crystal, symmetry, case, experiment, functional, remark, result
Ge-III, -, under uniaxial strain of +1.5% in the [110] direction, unstrained Ge (P43212): volume 20.45 Å³/atom (diffraction), PBEsol, -, average volume per atom 20.8 A^3/atom
LiInO2, P-6m2, "at 4 GPa, started as P3m1", -, WC, -, average volume per atom 12.2 A^3/atom
TaSiC2, #156, -, -, RPBE, -, formation energy from the elements -0.01 eV atom⁻¹
Y3Sc2InN6, #10, under uniaxial strain of +0.75% in the [100] direction, -, PBEsol, -, average electron effective mass 0.24 m_0
ordered In0.5Ga0.5Sb, #156, "(0001) biaxial strain, ε = +2%", -, PBEsol, -, average volume per atom 32.3 A^3/atom
Mg4PdZn, #12, under uniaxial strain of +1% in the [010] direction, -, revTPSS, -, "near-Fermi-level density of states (DOS, window half-width ≈ 0.2 eV) 0.277 states/eV per atom"
Cu3Au-type PtCu3, -, -, -, PBEsol, -, average volume per atom 12.3 A^3/atom
LaNbO4, Cmmm, -, "LaNbO4 (monoclinic fergusonite, C2/c): band gap 4.35 eV (powder, UV-vis diffuse reflectance)", HSE06@PBE, -, theoretical electronic band gap 3.93 eV
SnPtS3Se, -, "free-standing 2D crystal, uniaxially strained by +3% along a shortest lattice vector", -, MACE-MPA-0+D3(BJ) (machine-learned potential), -, "elastic strain energy 7.324 meV/atom; in-plane uniaxial stress (+ tensile, − compressive) 2.050 N/m"
Sr5Bi3, #193, under uniaxial strain of +0.75% in the [11-20] direction, "unstrained Sr5Bi3 (Mn5Si3 type, P63/mcm): a = 9.63, c = 7.67 Å, density 5.77 g/cm³ (X-ray diffraction)", PBEsol, -, a 9.648 Å; c 7.394 Å; density 5.908 g/cc; mean distance to the closest neighbouring atom 3.362 Å; shortest Sr–neighbor distance in the first coordination shell 3.308 Å; longest center-to-vertex distance in the Sr coordination polyhedron 4.122 Å
Ti2MoIrSi4, Pm, -4.5% biaxial strain in the (001) plane, -, revPBE, "doubtful: the average over energy may be far from the value at the Fermi level itself, and can even change the other way", "near-Fermi-level density of states (DOS, window half-width ≈ 0.2 eV) 0.483 states/eV per atom"
MoRe2O9, #123, "(100) biaxial strain, ε = -1%", -, MACE-MPA-0 (machine-learned potential), -, average volume per atom 13.6 A^3/atom
CaSi2, #164, at the lattice parameters of BaSi2, "unstrained CaSi2 (layered Zintl phase, R-3m): highest zone-centre phonon 415 cm⁻¹ (powder, Raman spectroscopy)", r2SCAN, "doubtful: differences from other cells or methods may come from unequal k-meshes, smearings or other settings; without LO-TO splitting", highest phonon wavenumber at q = 0 (without LO–TO splitting) 359 1/cm
FeSi-type OsSi, P213, -, -, PET-OMat-S (machine-learned potential), -, Voigt–Reuss–Hill shear modulus 67.19 GPa; Young's modulus (Voigt–Reuss–Hill average) 181.8 GPa; second-order elastic constant C11 233.3 GPa; second-order elastic constant C12 191.8 GPa; second-order elastic constant C44 139.6 GPa; polycrystalline Poisson's ratio ν (Hill average) 0.353
RbAu4In2, #140, under uniaxial strain of +1.6% in the [001] direction, "unstrained RbAu4In2 (I4/mcm): volume 23.06 Å³/atom (293 K, diffraction)", PBE, -, average volume per atom 24.8 A^3/atom
TaNbO5, Pm, -1% uniaxial strain along [100], -, LAK, -, theoretical lowest direct band-gap energy E_dir 2.992 eV
wurtzite CdS, P63mc, +1% biaxial strain in the (0001) plane, -, LDA, -, lowest zone-centre optic mode frequency (negative when imaginary) 41.84 1/cm
willemite-II Si3N4, I-43d, -, "Si3N4 (P63/m): volume 10.39 Å³/atom (200 K, diffraction)", PBEsol, -, average volume per atom 9.7 A^3/atom
CoPtGe2, P21, -, -, MACE-MPA-0 (machine-learned potential), doubtful: it relaxed to a cell whose proportions differ from the given one's by over 8%, bulk modulus 99 GPa
TiSi3C4, #25, -, -, PET-OMat-S (machine-learned potential), doubtful: it includes the strain energy of another functional's geometry, formation energy from the elements 0.49 eV atom⁻¹
CoRu, #194, -, -, rSCAN, doubtful, average Fermi velocity 3.283 10⁵ m/s
high quartz (SiO2), -, -, SiO2 (phase not stated): band gap 8.6 eV, HSE06+D3(BJ), -, theoretical electronic band gap 7.50 eV
B2 TiNi, -, -, TiNi (P21/m): volume 13.73 Å³/atom (diffraction), MACE-MPA-0 (machine-learned potential), -, average volume per atom 13.7 A^3/atom
Ca2Pb3Sn3, #115, -, -, PW91, -, "near-Fermi-level density of states (DOS, window half-width ≈ 0.2 eV) 0.367 states/eV per atom"